{"formula": "CoPd5", "sg": "Cmmm", "xc": "PET-OMat-S (machine-learned potential)", "average volume per atom [A^3/atom]": 15}
{"formula": "CsRb3Gd4Se8", "sg": "R-3m", "xc": "HSE12", "average volume per atom [A^3/atom]": 32}
{"formula": "alpha-cristobalite GeO2", "sg": "P41212", "case": "+0.8% biaxial strain in the (100) plane", "lab value": "unstrained GeO2 (P42/mnm): volume 9.26 Å³/atom (diffraction)", "xc": "HSE", "average volume per atom [A^3/atom]": 16}
{"formula": "B2Al2NP3", "sg": "P3m1", "case": "uniaxially strained by -1% along [11-20]", "xc": "PET-OMat-S (machine-learned potential)", "average volume per atom [A^3/atom]": 13}
{"formula": "Ca4ZnSe5", "sg": "R-3m", "xc": "r²SCAN", "average volume per atom [A^3/atom]": 25}
{"formula": "CoCuAs", "sg": "F-43m", "xc": "r²SCAN", "average volume per atom [A^3/atom]": 14}
{"formula": "Nb5Si3", "sg": "I4/mcm", "case": "pressure: 8 GPa", "lab value": "Nb5Si3 (I4/mcm) at ambient pressure: volume 16.03 Å³/atom (diffraction)", "xc": "HSE", "average volume per atom [A^3/atom]": 15}
{"formula": "PbZrO3", "sg": "Pbam", "case": "biaxially strained by +1% in the (001) plane", "lab value": "unstrained PbZrO3 (Pbam): volume 14.27 Å³/atom (100 K, diffraction)", "xc": "r²SCAN", "average volume per atom [A^3/atom]": 15}
{"formula": "TaAsP", "sg": "P2/c", "case": "uniaxially strained by -0.8% along [010]", "xc": "PET-MAD-S 1.6 (machine-learned potential)", "average volume per atom [A^3/atom]": 17}
{"formula": "MgGa2SSe3", "sg": "P1", "case": "+1% uniaxial strain along [001]", "xc": "PBEsol+D3", "average volume per atom [A^3/atom]": 24}
{"formula": "Se", "sg": "C2/c", "lab value": "Se (P21/c): volume 28.47 Å³/atom (173 K, diffraction)", "xc": "rev-vdW-DF2", "average volume per atom [A^3/atom]": 29}
{"formula": "beta1-Cu3Al", "sg": "Fm-3m", "case": "-0.5% uniaxial strain along [111]", "xc": "LDA", "average volume per atom [A^3/atom]": 12}
{"formula": "ScInN2", "sg": "R-3m", "xc": "GGA-PBEsol", "average volume per atom [A^3/atom]": 12}
{"formula": "Ru2CuAl", "sg": "P4/mmm", "xc": "LDA", "average volume per atom [A^3/atom]": 12}
{"formula": "Zr6RuRh", "sg": "I4/mmm", "xc": "GGA-PBEsol", "average volume per atom [A^3/atom]": 19}
{"formula": "V4O5", "sg": "I4/m", "xc": "r²SCAN", "average volume per atom [A^3/atom]": 11}
{"formula": "BiOF", "sg": "P3m1", "lab value": "BiOF (P4/nmm): volume 14.57 Å³/atom (diffraction)", "xc": "PBEsol+D3(BJ)", "average volume per atom [A^3/atom]": 16}
{"formula": "TiTaMoCo", "sg": "F-43m", "xc": "r²SCAN", "average volume per atom [A^3/atom]": 15}
{"formula": "NiTi", "sg": "P-3", "case": "+1% uniaxial strain along [0001]", "lab value": "unstrained NiTi (P-3): volume 13.66 Å³/atom (diffraction)", "xc": "MACE-MPA-0 (machine-learned potential)", "average volume per atom [A^3/atom]": 14}
{"formula": "Mg2Si2SbPAs2", "sg": "C2", "xc": "PET-OMAD-S (machine-learned potential)", "average volume per atom [A^3/atom]": 24}
{"formula": "SrNbNO2", "sg": "Ima2", "case": "pressure: 5 GPa", "xc": "GGA-PBEsol", "average volume per atom [A^3/atom]": 13}
{"formula": "Co3Sb", "sg": "Pm-3m", "xc": "GGA-PBEsol", "average volume per atom [A^3/atom]": 12}
{"formula": "Mg5CrNi2O8", "sg": "P4/mmm", "xc": "GGA-PBEsol", "average volume per atom [A^3/atom]": 9}
{"formula": "HfIrNi", "sg": "Cmcm", "xc": "HISS", "average volume per atom [A^3/atom]": 15}
{"formula": "VS", "sg": "Pnma", "case": "uniaxially strained by -0.8% along [100]", "lab value": "unstrained VS (Pnma): volume 14.11 Å³/atom (diffraction)", "xc": "GGA-PBEsol", "average volume per atom [A^3/atom]": 13}
{"formula": "HfSn4Se10", "sg": "P-3m1", "xc": "rev-vdW-DF2", "average volume per atom [A^3/atom]": 26}
{"formula": "ramsdellite TiO2", "sg": "Pnma", "case": "+1.2% uniaxial strain along [001]", "lab value": "unstrained TiO2 (Pnma): volume 11.43 Å³/atom (diffraction)", "xc": "GFN1-xTB (tight binding)", "average volume per atom [A^3/atom]": 10}
{"formula": "TlNO2", "sg": "P3121", "case": "biaxially strained by -2.4% in the (0001) plane", "xc": "HSE", "average volume per atom [A^3/atom]": 17}
{"formula": "Li2AlGaSe4", "sg": "I-4", "xc": "r²SCAN", "average volume per atom [A^3/atom]": 23}
{"formula": "HfZn3Ga3", "sg": "R-3m", "case": "biaxially strained by -1.5% in the (0001) plane", "xc": "HSE", "average volume per atom [A^3/atom]": 18}
{"formula": "TlMgSbBr6", "sg": "P312", "xc": "r²SCAN", "average volume per atom [A^3/atom]": 35}
{"formula": "InBr", "sg": "Pm-3m", "lab value": "InBr (Cmcm): volume 32.67 Å³/atom (diffraction)", "xc": "GGA-PBEsol", "average volume per atom [A^3/atom]": 29}